In2Al3P2Sb3 in #160, pressure: 0.5 GPa by r2SCAN => wavenumber of the lowest-lying optical phonon at the Brillouin zone centre (negative if imaginary) 30.96 cm^-1
K4Pt2Se3S in #5 by PBEsol => bulk modulus K 33 GPa
BePbSb2 in I-42d by HSEsol => calculated energy band gap 0.00 eV
Sn4GeSi3 in #160 by HISS => wavenumber of the lowest-lying optical phonon at the Brillouin zone centre (negative if imaginary) 34.30 cm^-1
WHfTiO6 in #1 by HSE06 => average volume per atom 20.9 Å3/atom
CdAu5Ag2 in #71 by MACE-MPA-0 (machine-learned potential) => transverse acoustic velocity vT in polycrystalline form 1.231 km s⁻¹, θD^el 157.5 K
ScGaTe3 in #36 by optB88-vdW => formation energy from the elements -0.82 eV per atom
Sc2GeS4 in #166 by optB86b-vdW => calculated energy band gap 0.00 eV
HgSbP in Cm by r²SCAN+D3(BJ) => average volume per atom 28.1 Å3/atom
ottemannite tin sesquisulfide, (001) biaxial strain, ε = -0.5% by HSE06 => calculated energy band gap 1.23 eV; vs measured: unstrained Sn2S3 (Pnma): band gap = 1.15 eV (powder, optical measurement)
InGa3Te3Se in P3m1 by PET-OMat-S+D3(BJ) (machine-learned potential) => Voigt–Reuss–Hill shear modulus 16.63 GPa, isotropic Young's modulus in the Voigt–Reuss–Hill (VRH) scheme 41.70 GPa, C11 68.42 GPa, C12 20.77 GPa, C13 10.91 GPa, C33 42.02 GPa
BeTe (beryllium telluride) in #216, uniaxial strain ε = -2.25% along [110] by r2SCAN => energy relative to the unstrained structure 4.073 meV atom⁻¹, uniaxial stress (+ tensile, − compressive) -2.586 GPa
Al4P2AsSb in R3m, +3% biaxial strain in the (0001) plane, other dimensions held by HSE06 => calculated energy band gap 1.23 eV
BaCaF2 in #166 by PET-MAD-S 1.6 (machine-learned potential) => formation energy from the elements -3.12 eV per atom
ScClBr2 in #12 by DD-RSH-CAM => calculated energy band gap 6.03 eV
SiSnO4 in #65 by r2SCAN (remark: without LO-TO splitting) => highest-frequency Γ mode without LO–TO splitting 858 cm^-1
V2MoPd in P4/mmm by r2SCAN => average volume per atom 14.3 Å3/atom
TiRuRhGe in F-43m by HSE06 => average volume per atom 13.8 Å3/atom
wurtzite ZnTe in P63mc by PBEsol+D3 => calculated minimum vertical band gap 1.693 eV; vs measured: ZnTe (P63mc): band gap = 2.3 eV (nanostructure, micro-photoluminescence of single nanowires at room temperature)
C15 Cr2Zr in Fd-3m by r2SCAN => wavenumber of the lowest-lying optical phonon at the Brillouin zone centre (negative if imaginary) 186.3 cm^-1
Co6SiGe2 in #189 by LDA (VWN) => calculated energy band gap 0.00 eV
Mn2CoSn in #216 by PBEsol+DMFT => largest screened d-shell local moment in the paramagnetic phase 3.559 Bohr magnetons, maximum equal-time d-shell moment 3.708 Bohr magnetons
NaBaAs in P63/mmc by HSE06 => density ρ 4.221 g/cm^3, mean nearest-neighbour distance 3.292 Å, unit-cell edge length a 5.566 Å, c 6.899 Å, avg. NN distance at the Na site (14 neighbors) 3.619 Å
LaIrAs in #109, (100) biaxial strain, ε = -2% by HSE06 => DOS near EF (about ±0.2 eV) 0.454 states/eV per atom, energy relative to the unstrained structure 7.190 meV atom⁻¹, half-trace of the in-plane stress tensor (compression negative) -3.251 GPa